First-principles data

## BaMgCu2P2 (No. 164), -1% biaxial strain in the (11-20) plane
DFT (PBEsol) results
remark: without LO-TO splitting
highest phonon wavenumber at q = 0 (without LO–TO splitting): 292 cm⁻¹

## Sr2RuAlO6 (No. 225), +1% biaxial strain in the (001) plane
r2SCAN meta-GGA results
remark: not the ground state; without LO-TO splitting
highest phonon wavenumber at q = 0 (without LO–TO splitting): 808 cm⁻¹

## BiIn2SbTe6 (Pm)
r2SCAN+rVV10 results
remark: without LO-TO splitting
highest phonon wavenumber at q = 0 (without LO–TO splitting): 162 cm⁻¹

## Zr2Rh2AsP (P-4m2)
r2SCAN meta-GGA results
remark: without LO-TO splitting
highest phonon wavenumber at q = 0 (without LO–TO splitting): 279 cm⁻¹

## Na2HgSnCl6 (No. 146)
PET-MAD-S 1.6 (machine-learned potential) results
remark: without LO-TO splitting
highest phonon wavenumber at q = 0 (without LO–TO splitting): 233 cm⁻¹

## AuSCl (No. 2)
DFT-LDA results
remark: without LO-TO splitting
highest phonon wavenumber at q = 0 (without LO–TO splitting): 452 cm⁻¹

## POFCl2 (No. 14), at 8 GPa
HSE06+D3(BJ) results
remark: without LO-TO splitting
highest phonon wavenumber at q = 0 (without LO–TO splitting): 1364 cm⁻¹

## MgRh2In (Fm-3m)
DFT (PBEsol) results
remark: without LO-TO splitting
highest phonon wavenumber at q = 0 (without LO–TO splitting): 287 cm⁻¹

## Cs3PS3 (R3m)
r2SCAN meta-GGA results
remark: without LO-TO splitting
highest phonon wavenumber at q = 0 (without LO–TO splitting): 446 cm⁻¹

## Ti2V2Ir (No. 139)
DFT (PBEsol) results
remark: without LO-TO splitting
highest phonon wavenumber at q = 0 (without LO–TO splitting): 330 cm⁻¹

## hcp cadmium (No. 194)
DFT (PBEsol) results
remark: doubtful: two programs disagree under PBEsol; without LO-TO splitting
highest phonon wavenumber at q = 0 (without LO–TO splitting): 94 cm⁻¹

## In2Ga2AlAs5 (No. 119), -1.6% biaxial strain in the (001) plane
DFT (PBEsol) results
remark: without LO-TO splitting
highest phonon wavenumber at q = 0 (without LO–TO splitting): 369 cm⁻¹

## TaAuAl (No. 107)
DFT (PBEsol) results
remark: without LO-TO splitting
highest phonon wavenumber at q = 0 (without LO–TO splitting): 316 cm⁻¹

## Li3AgTe (No. 176)
SevenNet-l3i5 (machine-learned potential) results
remark: without LO-TO splitting
highest phonon wavenumber at q = 0 (without LO–TO splitting): 303 cm⁻¹

## Ca3Nb2O8 (No. 166)
DFT (PBEsol) results
remark: without LO-TO splitting
highest phonon wavenumber at q = 0 (without LO–TO splitting): 894 cm⁻¹

## CdMg2S2Se (R3m)
r2SCAN meta-GGA results
remark: without LO-TO splitting
highest phonon wavenumber at q = 0 (without LO–TO splitting): 343 cm⁻¹

## In2Al4AsSb5 (No. 156)
r2SCAN meta-GGA results
remark: without LO-TO splitting
highest phonon wavenumber at q = 0 (without LO–TO splitting): 350 cm⁻¹

## ordered Mo3Ge0.5Si0.5 (No. 200)
DFT (PBEsol) results
remark: without LO-TO splitting
highest phonon wavenumber at q = 0 (without LO–TO splitting): 322 cm⁻¹

## Ti6Ga2O (No. 164)
HSE06 hybrid DFT results
remark: without LO-TO splitting
highest phonon wavenumber at q = 0 (without LO–TO splitting): 482 cm⁻¹

## B2 PdCu, -0.5% biaxial strain in the (111) plane
MEAM (force field) results
remark: without LO-TO splitting
highest phonon wavenumber at q = 0 (without LO–TO splitting): 182 cm⁻¹

## ordered Si0.5Ge0.5 (No. 44), -2.4% biaxial strain in the (001) plane, other dimensions held
r2SCAN meta-GGA results
remark: without LO-TO splitting
highest phonon wavenumber at q = 0 (without LO–TO splitting): 498 cm⁻¹
lab value: Si0.5Ge0.5 (diamond-type random alloy, Fd-3m): highest zone-centre phonon 490 cm⁻¹ (film, 300 K, Raman scattering)

## NaSrP (F-43m)
optB88-vdW results
remark: without LO-TO splitting
highest phonon wavenumber at q = 0 (without LO–TO splitting): 219 cm⁻¹

## HgBe4SSe4 (No. 160)
DFT (PBEsol) results
remark: without LO-TO splitting
highest phonon wavenumber at q = 0 (without LO–TO splitting): 613 cm⁻¹

## Zr2TiNb6 (No. 69), at 9 GPa
DFT (PBEsol) results
remark: without LO-TO splitting
highest phonon wavenumber at q = 0 (without LO–TO splitting): 205 cm⁻¹

## NbNiPd (No. 107)
PET-OMat-S (machine-learned potential) results
remark: without LO-TO splitting
highest phonon wavenumber at q = 0 (without LO–TO splitting): 214 cm⁻¹

## half-Heusler MgCuSb
HSE06 hybrid DFT results
remark: without LO-TO splitting
highest phonon wavenumber at q = 0 (without LO–TO splitting): 206 cm⁻¹

## V3Ta2WC6 (No. 99)
SevenNet-0 (machine-learned potential) results
remark: without LO-TO splitting
highest phonon wavenumber at q = 0 (without LO–TO splitting): 639 cm⁻¹

## BeZnTe2 (No. 31), -1.2% uniaxial strain along [001]
DFT (PBEsol) results
remark: without LO-TO splitting
highest phonon wavenumber at q = 0 (without LO–TO splitting): 488 cm⁻¹

## LN-type zinc metastannate, +3% biaxial strain in the (11-20) plane, other dimensions held
DFT (PBEsol) results
remark: without LO-TO splitting
highest phonon wavenumber at q = 0 (without LO–TO splitting): 610 cm⁻¹

## BaMgIn3 (I-4m2), -0.5% biaxial strain in the (001) plane
DFT (PBEsol) results
remark: without LO-TO splitting
highest phonon wavenumber at q = 0 (without LO–TO splitting): 199 cm⁻¹

## MnZn2CoSe4 (No. 111)
DFT (PBEsol) results
remark: doubtful; without LO-TO splitting
highest phonon wavenumber at q = 0 (without LO–TO splitting): 278 cm⁻¹

## Zn5Ge (No. 12), on the lattice of Pd5Ge
r2SCAN meta-GGA results
remark: without LO-TO splitting
highest phonon wavenumber at q = 0 (without LO–TO splitting): 190 cm⁻¹